Simulation summary

Y2GaAs3 (Cmcm), at 6 gigapascals by AM05 => V/N 24.9 Å³ per atom
In2CaSi2 (P4mm) by AM05 => V/N 27.3 Å³ per atom
tetragonal BaTiO3 (P4mm), +0.8% biaxial strain in the (100) plane by PBE+U => V/N 13.6 Å³ per atom; vs experiment: unstrained BaTiO3 (P4mm): volume 12.86 Å³/atom (diffraction)
fcc Ca by DFT (PBEsol) => V/N 40.6 Å³ per atom; vs experiment: volume 43.93 Å³/atom (298 K, diffraction)
ZrSnBa2O6 (P4/mmm) by AM05 => V/N 14.6 Å³ per atom
Mo5W2N7 (P-6m2) by DFT (r2SCAN) => V/N 10.2 Å³ per atom
Hg2BiBr (R-3m), at 2 GPa by DFT (r2SCAN) => V/N 28.7 Å³ per atom
PdGe (P63/mmc) by vdW-DF-C09 (remark: doubtful: it relaxed to a cell whose proportions differ from the given one's by over 8%) => V/N 16.9 Å³ per atom; vs experiment: PdGe (Pnma): volume 15.75 Å³/atom (diffraction)
ZnSnO3 (C2/m), +3.6% uniaxial strain along [010] by MACE-MPA-0+D3(BJ) (machine-learned potential) => V/N 12.6 Å³ per atom
wurtzite CdTe by Stillinger-Weber (force field) => V/N 34.0 Å³ per atom; vs experiment: CdTe (F-43m): volume 34.01 Å³/atom (diffraction)
NbTi3Si8 (Pmm2) by PET-OMAD-S (machine-learned potential) => V/N 14.1 Å³ per atom
Ti3SrBa2O9 (Cmmm), (001) biaxial strain, ε = +0.5% by rigid-ion Morse (force field) => V/N 12.6 Å³ per atom
Ni4Si3Ge (Pm), +3% uniaxial strain along [100] by PET-MAD-S 1.6 (machine-learned potential) => V/N 12.3 Å³ per atom
rock-salt BaSe (Fm-3m), at 1 gigapascals by DFT (PBEsol) => V/N 34.5 Å³ per atom; vs experiment: BaSe (Fm-3m) at ambient pressure: volume 35.94 Å³/atom (diffraction)
CuAl2-type NiTa2 (I4/mcm) by DFT (PBE) => V/N 15.7 Å³ per atom; vs experiment: volume 15.55 Å³/atom (diffraction)
Au (Fm-3m) by DFT (r2SCAN) => V/N 17.6 Å³ per atom; vs experiment: volume 16.96 Å³/atom (diffraction)